## HfCoNiSi2 (P42/mmc)
LDA (VWN) results
near-Fermi-level density of states (DOS, window half-width ≈ 0.4 eV): 0.668 states/eV per atom
maximum site-projected spin moment: 0.001 μ_B

## CrMoN2 (Cm, No. 8), (100) biaxial strain, ε∥ = +2.4%, ε⊥ = 0
DFT (PBEsol) results
remark: doubtful: the cells may differ in a second way, such as a distortion that only some of them made, so their differences needn't come from the stated change
near-Fermi-level density of states (DOS, window half-width ≈ 0.4 eV): 0.552 states/eV per atom
strain-induced change in total energy: 24.66 meV per atom

## Hf2GeSiO8 (I-4, No. 82)
HSE06@PBE results
calculated minimum vertical band gap: 6.726 eV

## VGe3 (Pm-3n)
PW91 results
mean atomic volume: 16.7 A^3/atom

## FeB-type ZrSi, under biaxial strain of -0.75% in the (010) plane
DFT (PBE) results
mean atomic volume: 17.6 A^3/atom
experiment: unstrained ZrSi (Pnma): volume 17.41 Å³/atom (diffraction)

## Fe3Co5 (Pmm2, No. 25)
MEAM (force field) results
wavenumber of the lowest-lying optical phonon at the Brillouin zone centre (negative if imaginary): 94.13 cm-1

## Sc2V (P-6m2, No. 187)
DFT (PBE) results
near-Fermi-level density of states (DOS, window half-width ≈ 0.2 eV): 1.058 states/eV per atom
mean Fermi speed: 2.638 10⁵ m/s
spin polarization ratio near the Fermi energy: -45.09 %
maximum site-projected spin moment: 0.999 μ_B

## PbGePAs (R3m, No. 160), in the PbSnPAs lattice
rev-vdW-DF2 results
average nearest-neighbor distance: 2.551 angstrom
mean Ge-site bond distance (CN = 4): 2.520 angstrom

## TiNbN2 (P4/mmm, No. 123)
DFT (PBE) results
ΔHf: -1.37 eV atom⁻¹

## HfWO5 (I4mm, No. 107)
DFT (PBEsol) results
electron effective mass m*: 0.44 m0

## ZrSiC2 (P63mc, No. 186)
TPSS results
calculated band gap: 0.83 eV

## antifluorite Mg2Ge (Fm-3m), on the lattice of Mg2Si
DFT (PBEsol) results
polycrystalline shear modulus in the Voigt-Reuss-Hill approximation: 44.78 GPa
modulus of elasticity (Hill average): 106.2 GPa
C11: 117.5 GPa
C12: 25.80 GPa
C44: 44.08 GPa
Poisson's ratio νH in the Hill approximation: 0.186
experiment: unstrained Mg2Ge (Fm-3m): shear modulus 46.8 GPa (Voigt average from measured stiffnesses), C11 117.9 GPa, C12 23 GPa, C44 46.5 GPa

## Mn3IrN (Pm-3m, No. 221), under biaxial strain of +1% in the (001) plane
DFT (PBE) results
remark: doubtful
near-Fermi-level density of states (DOS, window half-width ≈ 0.2 eV): 1.310 states/eV per atom
strain-induced change in total energy: 4.680 meV per atom
mean in-plane stress σ∥ (positive = tensile): 6.118 GPa

## 2H-WSe2 (P63/mmc, No. 194)
r²SCAN+rVV10 results
remark: without LO-TO splitting
highest-frequency Γ mode without LO–TO splitting: 311 cm-1
experiment: highest zone-centre phonon 310 cm⁻¹ (resonant Raman scattering)

## SrBrI, sheet
HSE06@PBE results
calculated minimum vertical band gap: 5.494 eV

## SnSi6Ge7 (R3, No. 146), under biaxial strain of -0.8% in the (0001) plane
DFT (PBEsol) results
lattice strain Δd/d0 of the (0001) planes: 0.351 %